Computed values

PET-OMat-S (machine-learned potential) run on KGe2Br5 (I4/mcm) finished: cell volume per atom = 33 Å3/atom
EAM (force field) run on CoNi2Cu (P2/m, No. 10), biaxially strained by -3.6% in the (010) plane, cell otherwise fixed finished: total energy per atom referenced to zero strain = 40.81 meV per atom, half-trace of the in-plane stress tensor (compression negative) = -17.73 GPa
rSCAN run on CaF2-type nickel disilicide finished: density of states within about 0.2 eV of the Fermi energy = 0.270 states/eV per atom, ⟨vF⟩ = 7.181 10⁵ m/s
HSE06@PBE run on rutile tin(IV) oxide (P4_2/mnm, No. 136), ε_[001] = -2%, uniaxial finished: calculated band-gap energy = 2.9 eV; vs experiment: unstrained SnO2 (rutile, P42/mnm): band gap 3.5 eV
DFT (LDA) run on OsCoNiSi6 (Imm2, No. 44) finished: calculated band-gap energy = 0.0 eV
DFT (PBE) run on Li2MgMn3O8 (R-3m, No. 166), -0.8% (0001) biaxial strain finished: εzz (z normal to the (0001) plane) = 0.445 %
DFT (PBE) run on PtAl3 (R-3m, No. 166) finished: calculated band-gap energy = 0.0 eV
DFT (r2SCAN) run on KSn2AsBr2 (P-6m2) finished: compression modulus = 30 GPa
revPBE run on Ga2NAs (C2/m, No. 12) finished: density of states within about 0.2 eV of the Fermi energy = 0.107 states/eV per atom
vdW-DF-C09 run on Co3NiSi8 (Pm-3m, No. 221) finished: ΔHf = -0.5 eV atom⁻¹
DFT (r2SCAN) run on CeYAl4 (F-43m, No. 216) (remark: doubtful) finished: density of states within about 0.2 eV of the Fermi energy = 1.107 states/eV per atom
PBE+D3(BJ) run on PbSi4C7 (P-6, No. 174) finished: cell volume per atom = 13 Å3/atom
SevenNet-0 (machine-learned potential) run on Sr3MgHF7 (Amm2, No. 38) finished: cell volume per atom = 15 Å3/atom
DFT (PBEsol) run on PbPt2O3 (Cmmm, No. 65), at the lattice parameters of PbPd2O3 finished: density of states within about 0.2 eV of the Fermi energy = 0.449 states/eV per atom
r2SCAN+D3(BJ) run on SnSSe (Cm), -2% biaxial strain in the (001) plane finished: longest S–X distance (X = first-shell neighbor) = 2.611 Å, εzz (z normal to the (001) plane) = 1.276 %
HSE06@PBE run on In2Ga6Se5S3 (P3m1, No. 156), ε_[11-20] = -1.6%, uniaxial finished: calculated band-gap energy = 1.6 eV
PBE+D3(BJ) run on TiMo2ReS8 (Pmm2), -1% biaxial strain in the (010) plane finished: length of lattice vector a = 3.154 Å, unit-cell parameter b = 11.68 Å, cell length c = 5.468 Å, theoretical density = 5.624 g cm⁻³, ⟨dNN⟩ = 2.385 Å, d_min(Re–first shell) = 2.382 Å
DFT (PBE) run on Na2MnSnTe4 (Cm, No. 8) finished: ΔHf = -0.4 eV atom⁻¹
WC run on Co2PtPdSi2 (P-4m2) finished: density of states within about 0.2 eV of the Fermi energy = 0.513 states/eV per atom
DFT (PBE) run on rock salt stannous selenide finished: compression modulus = 49 GPa; vs experiment: SnSe (alpha-SnSe, GeS type, orthorhombic Pnma): bulk modulus 31.1 GPa (synchrotron powder XRD in DAC)
DFT (PBE) run on CuCl (copper monochloride) (P6_3mc, No. 186), at the lattice parameters of CuBr finished: ⟨dNN⟩ = 2.479 Å, average Cl-site bond length (4 nearest neighbors) = 2.480 Å
PBE+D3(BJ) run on ordered W0.75Mo0.25Te2 (Pm, No. 6) finished: cell volume per atom = 25 Å3/atom
DFT (LDA) run on Mg3ZnTe4 (Pm-3m) finished: cell volume per atom = 24 Å3/atom
optB86b-vdW run on GeTaCSn (Pmm2) (remark: doubtful: it includes the strain energy of another functional's geometry) finished: ΔHf = 0.5 eV atom⁻¹